Calculated properties

When Ti$_{2}$Nb$_{4}$N$_{3}$Cl$_{5}$F [No. 8] is calculated with r²SCAN+D4, the volume is 16 A^3/atom.
We ran r²SCAN+rVV10 on Cs$_{3}$NaSe [No. 221] and found that its volume is 69 A^3/atom.
We ran r²SCAN on lithium triniobate(001) surface [No. 14] and found that its energy change upon H$_{2}$O adsorption on a metal or metalloid ion is -1.36 eV, its energy change upon CO adsorption on a metal or metalloid ion is -0.38 eV and its ΔΔE_ads(CO − H$_{2}$O) at a metal/metalloid ion site is 0.98 eV.
When the (110) surface of Cu2NiSn [F-43m] is calculated with r²SCAN, the r2SCAN molecular adsorption energy of H$_{2}$ is -0.20 eV.
When ordered CuInTe$_{0.5}$S$_{1.5}$(001) surface [No. 5] is calculated with r²SCAN, the E$_{surf}$ is 0.4 J/m².
We ran PBEsol-1/2 on MgCdSe2 [P-4m2] and found that its PBEsol energy gap with the DFT-1/2 self-energy correction is 2.96 eV.
We ran r²SCANh on Rb$_{31}$BaAcTi$_{7}$O$_{32}$ [No. 1] and found that its net spin moment is 0.0 μB per atom.
When Pt2CuGa [Pmmn] is calculated with r²SCAN, the net spin moment is 0.0 μB per atom.
We ran r²SCAN on B2 ScRu [No. 221] and found that its net spin moment is 0.0 μB per atom.
We ran r²SCAN on MgZnSnIrSbO$_{8}$(110) surface [No. 19] and found that its E$_{surf}$ is 1.3 J/m².
We ran G0W0@r²SCAN on Al4SiC4 [P63mc] (start: r²SCAN) and found that its lowest direct r2SCAN+G0W0 bandgap is 2.91 eV and its r2SCAN-based G0W0 direct–fundamental gap difference is 0.71 eV. In the lab, it shows a smallest direct gap of 3.2 eV (hexagonal wurtzite-type Al4SiC4, phase modulated spectroscopic ellipsometry).
When NiTa2O6 [P321] is calculated with r²SCANh, the largest atom-resolved magnetic moment is 1.69 μB, the saturation magnetic polarisation J$_{s}$ is 0.00 T and the min(E$_{non}$-FM) − E$_{FM}$ is -1 meV per magnetic atom. In experiments on NiTa2O6 (P42/mnm), the ordered moment is 1.6 μB (for Ni, 1.5 K, neutron powder diffraction).
We ran r²SCAN on NaSc7Ta4WC9F6 [Cm] and found that its theoretical VBM–CBM gap is 0.0 eV.
We ran HSE on InGa$_{5}$O$_{3}$N$_{4}$ [No. 194] and found that its theoretical lowest direct bandgap is 2.21 eV and its D$_{calc}$ is 6.31 g cm⁻³.
When Li3NdAs2 [P-3m1] is calculated with HSE (remark: 4f levels left out), the theoretical lowest direct bandgap is 1.37 eV and the theoretical E$_{gap}$ with SO coupling is 0.46 eV.
We ran r²SCAN on NiNbO$_{4}$ [No. 12] and found that its compression modulus is 171 GPa.
We ran r²SCAN on a dilute Cu solute in ZrTi2C3 [P-3m1] and found that its ΔH$_{sol}$(Cu) is 1.65 eV, its copper solution energy E$_{sol}$ at saturation is 1.65 eV, its change in crystal volume on incorporating a single copper impurity is 10.1 Å³ and its excess of the dissolution enthalpy at saturation over its element-referenced value is 0.00 eV.
We ran a learned potential, on slabs that it relaxed and DFT didn't on D03 Ta$_{3}$W [No. 225] and found that its average surface energy of the equilibrium crystal shape from slabs relaxed with a machine-learned potential rather than DFT is 3.19 J/m², its Wulff area fraction of the main facet family from slabs relaxed with a machine-learning potential but not with DFT is 62 %, its equilibrium crystal shape (ECS) flatness (slabs relaxed by ML potential, not DFT) is 1, its elongation of the Wulff construction from slabs optimized with a machine learning interatomic potential but not with DFT is 1 and its sphericity of the equilibrium crystal shape from slabs relaxed with a machine-learning potential rather than DFT is 0.96.
We ran r²SCAN on Sn$_{2}$SiSe$_{4}$(100) surface [No. 62] and found that its valence band maximum below the vacuum level is 4.8 eV.
When Ca$_{4}$InBi [No. 26] is calculated with r²SCAN+rVV10, the G is 17 GPa and the E is 42 GPa.
We ran r²SCAN on Pd13S4 [P-42m] and found that its net spin moment is 0.0 μB per atom.
We ran r²SCAN+rVV10 on Ca$_{2}$MgSn$_{2}$S$_{5}$ [No. 166] and found that its formation enthalpy is -1.4 eV per atom.
When LuIr$_{2}$Ge$_{2}$ [No. 129] is calculated with r²SCAN, the formation enthalpy is -0.8 eV per atom.
When ReRh [No. 51] is calculated with r²SCAN, the lowest principal value of ρ$_{e}$-ph at 300 K from the r2SCAN functional is 7.27 μΩ-cm, the resistivity ratio of the least conductive to the most conductive direction at the r2SCAN level is 1.82, the electrical resistivity due to phonon scattering at 77 K, calculated with Ziman's formula and the r2SCAN functional is 1.11 μΩ-cm, the phonon-limited (1/ρ)(dρ/dT) at T = 300 K from r2SCAN is 0.374 % per K, the Drude relaxation time at 300 K (r2SCAN) is 15.6 fs and the unscreened plasma frequency ω$_{p}$ from the r²SCAN functional is 5.91 eV.
When NaNiF$_{5}$ [No. 15] is calculated with a learned potential, on a structure that the potential relaxed and DFT didn't, the V$_{MLIP}$ (MLIP-relaxed geometry, not DFT-relaxed) is 12.37 A^3/atom, the ΔE$_{f}$ with both energy and relaxation from an ML potential instead of DFT is -1.873 eV per atom and the ML-potential decomposition energy (negative if stable, structure relaxed by the potential and not by DFT) is 85 meV/atom.
We ran G0W0@r²SCAN, before the exciton on SrPbSeS [No. 123] and found that its theoretical G0W0 band gap without excitonic effects is 1.57 eV.
We ran r²SCAN on wolframite-type magnesium molybdate and found that its formation enthalpy is -2.5 eV per atom. When MgMoO4 (C2/m) is measured, the formation enthalpy is -1401.2 kJ/mol, or -2.4205 eV/atom (298 K).
When LaPrHo$_{2}$Sb$_{2}$Se$_{2}$ [No. 139] is calculated with r²SCAN, the G is 40 GPa and the E is 102 GPa.
We ran r²SCAN+U on NaCo7F16 [C2] and found that its D$_{calc}$ is 4.39 g cm⁻³.
We ran r²SCAN+rVV10 on Ta$_{4}$AsSe [No. 99] and found that its volume is 18 A^3/atom.
When thorium diarsenide(210) surface [No. 62] is calculated with r²SCAN (remark: on (210), with the saddle 0.21 eV below the gas), the r2SCAN activation energy for NH$_{3}$ dissociation from the gas phase is 0.00 eV.
We ran r²SCAN on LiIrAl$_{2}$ [No. 225] and found that its compression modulus is 148 GPa.